Simulation summary

ordered Rb$_{0.5}$Li$_{0.5}$Cl in P4/nmm, no. 129 by HSE => computed least direct gap 6.71 eV
Hg$_{3}$Ge$_{3}$Si$_{5}$O$_{17}$ in P1, no. 1 by HSE => computed least direct gap 3.27 eV
LiSrGaH$_{6}$ in F$\bar{4}$3m, no. 216 by HSE => computed least direct gap 2.87 eV
Zn$_{3}$Si$_{2}$S$_{3}$ in R3m, no. 160 by HSE => computed least direct gap 1.14 eV
SrCuSeF in P4/nmm, no. 129 by HSE => computed least direct gap 2.42 eV, density 5.62 g/cm³, energy above competing phases -32 meV/atom [measured: SrCuSeF (P4/nmm): band gap = 2.8 eV (film, UV-vis-NIR optical transmission)]
Sn$_{3}$(PO$_{4}$)F$_{3}$ in R3, no. 146 by HSE => computed least direct gap 4.92 eV [measured: optical gap = 4.31 eV (at room temperature, by diffuse reflectance, on a powder)]
BiSF in Pnma, no. 62 by HSE => computed least direct gap 2.05 eV
ordered Cs$_{1.5}$Rb$_{0.5}$TeO$_{3}$ in P321, no. 150 by HSE => computed least direct gap 4.81 eV
CsN$_{3}$ in C2/m, no. 12 by HSE => computed least direct gap 5.73 eV
NbOBr2 in P-1 by r2SCAN+D4 => computed least direct gap 1.22 eV
Li7Mg4N5 in R3m by HSE => computed least direct gap 2.08 eV
CsRb$_{2}$OBr in P4/mmm, no. 123 by HSE => computed least direct gap 1.38 eV
Pb$_{3}$Zr$_{2}$TiO$_{9}$ in P3m1, no. 156 by HSE => computed least direct gap 4.02 eV, density 7.97 g/cm³, energy above competing phases 46 meV/atom
B1 BaS by HSE => computed least direct gap 3.25 eV [measured: smallest direct gap = 3.94 eV (NaCl type, single crystal, 2 K, direct gap at X point)]
LuBeAlC$_{2}$ in P3m1, no. 156 by HSE => computed least direct gap 2.32 eV
CdCN$_{2}$ in R$\bar{3}$m, no. 166 by HSE => computed least direct gap 3.70 eV
Sr$_{3}$SiO in Imma, no. 74 by HSE => computed least direct gap 0.61 eV [measured: Sr3SiO (Pnma): band gap = 0.84 eV (powder, diffuse reflectance)]
Sr$_{2}$SiS$_{4}$ in P2$_{1}$, no. 4 by HSE => computed least direct gap 4.30 eV [measured: Sr2SiS4 (monoclinic P21/m): band gap = 4.35 eV (powder, diffuse reflectance)]
Li9Cr2F15 in Cm by PBE0 => computed least direct gap 6.72 eV, density 2.98 g/cm³
Ge$_{2}$C in P4$_{2}$/ncm, no. 138 by HSE => computed least direct gap 1.92 eV
CsPdTe$_{2}$ in C2/m, no. 12 by HSE => computed least direct gap 1.18 eV
TmOBr in P4/nmm, no. 129 by HSE (remark: 4f levels left out) => computed least direct gap 5.55 eV
Cd$_{2}$Al$_{3}$O$_{6}$ in I$\bar{4}$3m, no. 217 by HSE => computed least direct gap 4.14 eV
ThSiO$_{4}$ in I4$_{1}$/amd, no. 141 by HSE => computed least direct gap 7.00 eV